With LDA, we obtain for the (100) surface of LaGa3 [C2/m] (10.9 Å film) a DOS near EF (about ±0.2 eV) of 0.376 states/eV per atom.

Calculations on hexagonal PdCu3(0001) [P63/mmc] (slab thickness = 8.4 Å) with r2SCAN+D3(BJ) (remark: doubtful) yield a DOS near EF (about ±0.2 eV) of 0.333 states/eV per atom.

With r²SCAN, we obtain for the (10-11) surface of Au4InGa2 [R-3m] (7.3 Å film) a DOS near EF (about ±0.2 eV) of 0.369 states/eV per atom.

With HSE12s, we obtain for cubic Rb2LaOsO6(110) [Fm-3m] (slab thickness = 9.0 Å) a DOS near EF (about ±0.2 eV) of 0.309 states/eV per atom.

With HSE, we obtain for FeAl [Imma] (remark: doubtful: the cells may be in different spin or electronic states, so their differences needn't come from the stated change) a DOS near EF (about ±0.2 eV) of 0.380 states/eV per atom, a spin polarization near the Fermi level of -59.07 % and a largest on-site spin moment of 2.787 μ_B. When FeAl (Pm-3m) is measured, the ordered moment is 0 μB (for Fe).

Calculations on monoclinic Sn2SiGe2(010) [C2/m] (slab thickness = 7.6 Å) with r2SCAN+rVV10 yield a DOS near EF (about ±0.2 eV) of 0.472 states/eV per atom.

Calculations on tetragonal Y4ScSb5 [I4/m] with GGA-PBEsol yield a DOS near EF (about ±0.2 eV) of 0.161 states/eV per atom, a shear modulus (VRH average) of 37.01 GPa, an E_VRH of 93.69 GPa, a single-crystal elastic constant C11 of 145.8 GPa, a single-crystal elastic constant C12 of 36.16 GPa and a single-crystal elastic constant C13 of 18.32 GPa.

With r²SCAN, we obtain for monoclinic Ca8RhAg2(100) [C2/m] (slab thickness = 8.7 Å) a DOS near EF (about ±0.2 eV) of 0.645 states/eV per atom.

With r²SCAN, we obtain for cubic Hf2Ru6C(111) [Fm-3m] (slab thickness = 4.6 Å) a DOS near EF (about ±0.2 eV) of 1.427 states/eV per atom.

Calculations on the (100) surface of RhAu3Cu4 [C2/m] (6.0 Å film) with r²SCAN (remark: doubtful) yield a DOS near EF (about ±0.2 eV) of 0.430 states/eV per atom.

With r²SCAN, we obtain for orthorhombic NbPtAu(001) [Cmcm] (slab thickness = 9.2 Å) a DOS near EF (about ±0.2 eV) of 0.817 states/eV per atom.

Calculations on tetragonal Zr2AuGe2(100) [P4/mbm] (slab thickness = 13.6 Å) with MS1 yield a DOS near EF (about ±0.2 eV) of 0.541 states/eV per atom.

Calculations on the (11-20) surface of Ti2In [P63/mmc] (9.4 Å film) with r²SCAN yield a DOS near EF (about ±0.2 eV) of 1.366 states/eV per atom.

Calculations on tetragonal Ti2RuAu(110) [P4/mmm] (slab thickness = 8.6 Å) with r²SCAN yield a DOS near EF (about ±0.2 eV) of 0.932 states/eV per atom.

Calculations on tetragonal Ag5SF4 [I4/m] with vdW-DF-cx yield a DOS near EF (about ±0.2 eV) of 0.470 states/eV per atom.

Calculations on a (101) film of NiCuIn4 (about 7 Å thick ({111} on the underlying cubic axes), with Sn for the outermost In) with HSE yield a DOS near EF (about ±0.2 eV) of 0.375 states/eV per atom.

Calculations on monoclinic Sc4AuSe3(110) [P2/c] (slab thickness = 9.8 Å) with optB88-vdW yield a DOS near EF (about ±0.2 eV) of 0.803 states/eV per atom.

With r²SCAN, we obtain for the (001) surface of CaCu2In [Pmma] (21.5 Å film) a DOS near EF (about ±0.2 eV) of 0.481 states/eV per atom.

Calculations on hexagonal Ta2AgAl3(10-10) [P63/mmc] (slab thickness = 9.0 Å) with GGA-PBEsol yield a DOS near EF (about ±0.2 eV) of 0.460 states/eV per atom.

With LDA, we obtain for the (11-20) surface of Ir2Rh7 [P-31m] (9.3 Å film) a DOS near EF (about ±0.2 eV) of 1.360 states/eV per atom.

With HISS, we obtain for TiNbMo2N4 [P-6m2] a DOS near EF (about ±0.2 eV) of 0.290 states/eV per atom.

With HSE, we obtain for tetragonal CaRuNiSi2(100) [I-4m2] (slab thickness = 7.9 Å) a DOS near EF (about ±0.2 eV) of 0.336 states/eV per atom.

Calculations on tetragonal ErCo2Ge2 [I4/mmm] with r²SCAN yield a DOS near EF (about ±0.2 eV) of 1.450 states/eV per atom, a spin polarization near the Fermi level of -71.73 % and a largest on-site spin moment of 2.602 μ_B.

Calculations on V8Ir [I4/mmm] with HSE yield a DOS near EF (about ±0.2 eV) of 0.861 states/eV per atom.